Simulation summary

1. silicon monotelluride [Cmc2₁, orthorhombic]: DFT-HSE06 computed direct band gap 1.12 eV
2. Ga2SiSe [I-42d]: r2SCANh computed direct band gap 2.01 eV, bandgap calculated with spin–orbit coupling (SOC) 1.77 eV, crystallographic density Dx 4.44 g/cc, formation energy with respect to competing phases 35 meV per atom
3. MgSb2Se4 [Cmc21]: DFT-HSE06 computed direct band gap 1.75 eV
4. manganese chromium selenide (MnCr₂Se₄) [C2/m, monoclinic]: DFT-HSE06 computed direct band gap 1.58 eV, bandgap calculated with spin–orbit coupling (SOC) 1.22 eV
5. CdBeSi₂As₄ [I-4, tetragonal]: DFT-HSE06 computed direct band gap 1.84 eV, bandgap calculated with spin–orbit coupling (SOC) 1.69 eV
6. magnesium mercury cadmium sulfide (MgHgCd₂S₄) [I-42m, tetragonal]: DFT-HSE06 computed direct band gap 2.17 eV
7. In2SiO5 [Pnnm]: PBE0 computed direct band gap 4.76 eV, bandgap calculated with spin–orbit coupling (SOC) 4.61 eV, crystallographic density Dx 4.90 g/cc, formation energy with respect to competing phases 53 meV per atom
8. La₂SbN [P4/nmm, tetragonal]: DFT-HSE06 computed direct band gap 0.13 eV
9. Hg₂GeSiP₄ [I-4, tetragonal]: r2SCANh computed direct band gap 1.52 eV, bandgap calculated with spin–orbit coupling (SOC) 1.51 eV, crystallographic density Dx 6.01 g/cc, formation energy with respect to competing phases 1 meV per atom
10. beta-GaSe [P63/mmc]: DFT-HSE06 computed direct band gap 1.71 eV [observed: smallest direct gap 1.97 eV (powder, diffuse reflectance)]
11. Ca2Ni3O8 [C2/m]: DFT-HSE06 computed direct band gap 2.70 eV
12. α-titanium nitride bromide: DFT-HSE06 computed direct band gap 1.57 eV
13. bismuth antimonide [R3m, rhombohedral]: DFT-HSE06 computed direct band gap 0.46 eV
14. magnesium vanadium oxide (Mg₈V₅O₁₆) [Cm, monoclinic]: r2SCAN+U computed direct band gap 0.46 eV
15. double perovskite ReCoBa₂O₆: r2SCAN+U computed direct band gap 0.13 eV
16. potassium zinc telluride (K₂ZnTe₂) [Ibam, orthorhombic]: DFT-HSE06 computed direct band gap 2.95 eV, crystallographic density Dx 3.65 g/cc, formation energy with respect to competing phases -44 meV per atom [observed: band gap 3.0 eV (powder, optical)]
17. rock-salt lithium chloride: DFT-HSE06 computed direct band gap 7.78 eV [observed: band gap 9.4 eV (NaCl structure)]
18. Cu2Al2Te3S [C2]: DFT-HSE06 computed direct band gap 2.05 eV, bandgap calculated with spin–orbit coupling (SOC) 1.92 eV
19. mercury tungsten oxide (Hg₂W₃O₈) [P6₃mc, hexagonal]: r2SCAN+U computed direct band gap 1.18 eV
20. Ca3MgSe4 [P4/mmm]: DFT-HSE06 computed direct band gap 2.95 eV, bandgap calculated with spin–orbit coupling (SOC) 2.80 eV
21. pyrochlore neodymium zirconate: DFT-r2SCAN (remark: 4f levels left out) computed direct band gap 4.12 eV
22. manganese indium aluminum sulfide (MnInAlS₄) [Pnma, orthorhombic]: DFT-HSE06 computed direct band gap 1.78 eV
23. BiAgOSe [P4/nmm, tetragonal]: DFT-HSE06 computed direct band gap 1.37 eV, bandgap calculated with spin–orbit coupling (SOC) 0.88 eV [observed: band gap 0.96 eV (powder, optical characterization)]
24. FeCuCa₂O₃Se [P4/nmm, tetragonal]: DFT-HSE06 computed direct band gap 2.19 eV, bandgap calculated with spin–orbit coupling (SOC) 2.13 eV